Computed values

compound, symmetry, case, lab value, method, remark, result
TaW4N5, Cm, "neutral O interstitial, 30-atom cell, from the pure elements", -, HSE, doubtful: it includes the strain energy of another functional's geometry, formation energy 3.21 eV
AlRuSrO6, P312, "neutral native Sr interstitial (Sr_i), 27-atom cell", -, r²SCAN, -, largest shift of a host atom 0.469 Å
Pd2B, Pnnm, -, -, HSE, -, density of states within about 0.4 eV of the Fermi level 0.207 states/eV per atom
Zr2Ga, I4/mcm, -, volume = 20.39 Å³/atom (diffraction), TM, -, volume 20.1 Å³ per atom
Al5GaN5P, R3, "Al-site Ge (GeAl) (site 1 of 3), 1 in 10", -, WC, doubtful: it includes the strain energy of another functional's geometry, substitution energy 3.64 eV
CdBa2S3, Pnma, "S-site Cl (ClS) (site 1 of 3), 1 in 24", -, HSE, -, computed widest gap near the Fermi level 2.888 eV; computed gap between filled and empty levels 0.000 eV
Hf3NbC2Si2, P3m1, "neutral Hf-on-Nb antisite, 32-atom cell, from the pure elements", -, PET-OMat-S (machine-learned potential), -, formation energy -0.46 eV
SnZrHf, Pnma, "(100) facet, 11.7 Å film", -, r²SCAN, -, density of states within about 0.2 eV of the Fermi level 1.033 states/eV per atom
YSc4AlN6, Cm, "neutral Sc vacancy (site 4 of 4), 24-atom cell, from the pure elements", -, SCAN, doubtful: it includes the strain energy of another functional's geometry, formation energy 10.28 eV
Ga2AlFe6B6, C2/m, -, -, PBEsol+DMFT, -, largest lasting moment of a d shell in the paramagnet 0.746 μB; largest instantaneous moment of a d shell 1.815 μB; mass enhancement of the quasiparticles 2.212
Mg2C3, C2/m, "(100) facet, 9.3 Å film", -, r2SCAN+D3(BJ), -, electron affinity 3.02 eV
NiCu2O3, Pmmn, "(010) facet, 14.0 Å film", -, DFT-LDA, not the ground state, density of states within about 0.2 eV of the Fermi level 0.820 states/eV per atom; spin polarisation near the Fermi level 5.19 %; largest spin moment on one atom 1.017 μB
stannite-type ZnCu2GeTe4, -, "Cu-site Ag (AgCu), 1 in 8", -, PET-MAD-S 1.6 (machine-learned potential), -, substitution energy 0.21 eV
PdYGe2, C2/m, "Pd-site Ni (NiPd), 1 in 8", -, HSE, "doubtful: the cells may differ in a second way, such as a distortion that only some of them made, so their differences needn't come from the stated change", substitution energy 0.42 eV
K2NaBi, P63/mmc, "(10-10) surface, 4.9 Å film", -, HISS, -, computed smallest direct gap 0.662 eV
AlCuPt2, P4/mmm, "Cu-site Sc (ScCu), 1 in 8", -, r2SCAN+D3(BJ)+SOC, -, density of states within about 0.4 eV of the Fermi level 0.250 states/eV per atom